Calculations on the CuPt-ordered GaP<sub>0.5</sub>As<sub>0.5</sub>(11-20) surface (film thickness 4.0 Å) with DFT-LDA yield an ionization potential of 5.5 eV.
Calculations on tetragonal Al<sub>2</sub>Rh (No. 123) with GGA-PBE yield a density of states N(E) averaged over approximately E<sub>F</sub> ± 0.4 eV of 0.389 states/eV per atom.
With PBE+D3(BJ), we obtain for a free-standing 2D crystal of orthorhombic cerium tritelluride (No. 63) (2 layers thick) a work function of 4.6 eV.
With r²SCAN, we obtain for a Ta<sub>Zr</sub> center in cubic barium zirconium oxide (12.5% Ta-doped) a lattice parameter a of 4.193 Å, an average of the 6 shortest interatomic distances from the doping site of 2.025 Å and a volume change per atom of -0.945 %.
Calculations on a V<sub>Si</sub><sup>×</sup> center (next to 1 Ge and 3 Si) in monoclinic ordered Si<sub>0.5</sub>Ge<sub>0.5</sub> (No. 8) (36-atom simulation cell) with GGA-PBEsol yield a mean outward displacement of first-shell atoms from the defect site of -0.544 Å and a largest atomic shift in the host crystal of 1.984 Å.
With r2SCAN+D3(BJ), we obtain for the rhombohedral ordered In<sub>0.4</sub>Ga<sub>0.6</sub>As(11-20) surface (No. 160) (film thickness 4.1 Å) (remark: doubtful: it includes the strain energy of another functional's geometry) a surface energy γ of 0.6 J/m^2.
With GGA-PBE, we obtain for the (11-20) surface of WC-type VN (P-6m2) (8.2 Å film) a work function of 4.1 eV. In the lab, VN (Fm-3m) shows a work function of 3.56 eV.
With GGA-PBEsol, we obtain for B substituting for Sn in SnGe (F-43m) (1 in 16) a substitution energy E<sub>sub</sub> of 1.2 eV.
With DFT-LDA, we obtain for the rhombohedral ordered Mg<sub>0.5</sub>Zn<sub>0.5</sub>Te(11-20) surface (No. 160) (film thickness 8.8 Å) a CBM depth below vacuum of 3.7 eV.
With GGA-PBE, we obtain for a neutral In vacancy (site 3 of 4) in In2GaN3 (P3m1) (36-atom cell) (remark: doubtful) a total magnetization of the cell of 3 μ_B.
Calculations on the orthorhombic SrCaGe(001) surface (No. 62) (film thickness 4.6 Å) with SevenNet-l3i5 (machine-learned potential) yield a surface energy γ of 0.3 J/m^2.
With r²SCAN, we obtain for the orthorhombic ordered InBr<sub>0.5</sub>I<sub>0.5</sub>(110) surface (No. 38) (film thickness 9.8 Å) an ionization potential of 4.9 eV.
Calculations on trigonal Li<sub>2</sub>FCl (No. 156) with SevenNet-0 (machine-learned potential) yield an atomic volume of 16 Å^3/atom.
Calculations on a Mn<sub>Ni</sub> center in tetragonal MgNi<sub>2</sub>O<sub>4</sub> (No. 88) (25% Mn-doped) with GGA-PBEsol yield a lattice parameter a of 5.819 Å, a unit cell dimension c of 8.231 Å, an average of the 6 shortest interatomic distances from the doping site of 1.900 Å and a volume change per atom of 1.228 %.
With SevenNet-0 (machine-learned potential), we obtain for RbO3Cl (R3m) an atomic volume of 20 Å^3/atom. In experiments on it, the volume is 17.51 Å³/atom (diffraction).
With GGA-PBEsol, we obtain for Si substituting for As in HZn2AsO5 (P-1) (1 in 4) (remark: doubtful: the moment doesn't fit the electron count, so bands are partly filled on this k-mesh) a calculated largest energy gap near the Fermi level of 2.522 eV and a calculated HOMO-LUMO gap of 0.000 eV.